- NbBi [I4_1md, #109], biaxially strained by -0.8% in the (001) plane: PW91 calculated energy band gap 0.00 eV
- Cd3HgSe2Te2 [Pmm2, #25]: DFT (LDA) average volume per atom 30.3 Å³ per atom
- GaP [R-3m, #166], 4 GPa: r²SCAN+D3(BJ) average electron effective mass 0.29 m₀; vs experiment: GaP (F-43m): electron mass = 0.25 m_e (n-type, cyclotron mass, B along [100], pulsed-field cyclotron resonance)
- RhAl [Pm-3m], on the lattice of CoAl: DFT-PBEsol calculated energy band gap 0.00 eV
- Y6ScAlN8 [P2/m, #10]: LAK hole effective mass mh* harmonically averaged over directions 0.410 m₀
- Al2PAs [R3m, #160]: PET-OMat-S (machine-learned potential) bulk modulus B 74 GPa
- L12 Ni3Fe: SCAN net magnetic moment μ 1.33 μB per atom; vs experiment: saturation moment per atom = 1.22 μB (single crystal, 300 K, atomically ordered, volume magnetization)
- IrCoNi2Si4 [Pm, #6], biaxially strained by -3% in the (001) plane: DFT-PBEsol lattice parameter along the a axis 5.041 Å, b lattice parameter 3.166 Å, c-axis lattice parameter 6.031 Å, density 8.297 g/cm3, mean nearest-neighbor separation 2.274 Å, shortest Si nearest-neighbour distance 2.231 Å
- TiS2 [P-3m1]: PBE+D3(BJ) lattice parameter along the a axis 3.357 Å, c-axis lattice parameter 5.510 Å, density 3.458 g/cm3, mean nearest-neighbor separation 2.408 Å, shortest S nearest-neighbour distance 2.408 Å, maximum distance from S to its first-shell neighbors 2.408 Å; vs experiment: a = 3.408, c = 5.699 Å (hexagonal layered, powder), density = 3.22 g/cm³ (hexagonal)
- AgCuN [P-6m2, #187]: PET-OMAD-S (machine-learned potential) average volume per atom 13.2 Å³ per atom
- h-BN [P63/mmc], +3% uniaxial strain along [0001]: optB88-vdW (remark: doubtful) hole effective mass mh* harmonically averaged over directions 1.026 m₀
- B2NP [R3m, #160]: DFT (r2SCAN) formation energy -0.34 eV atom⁻¹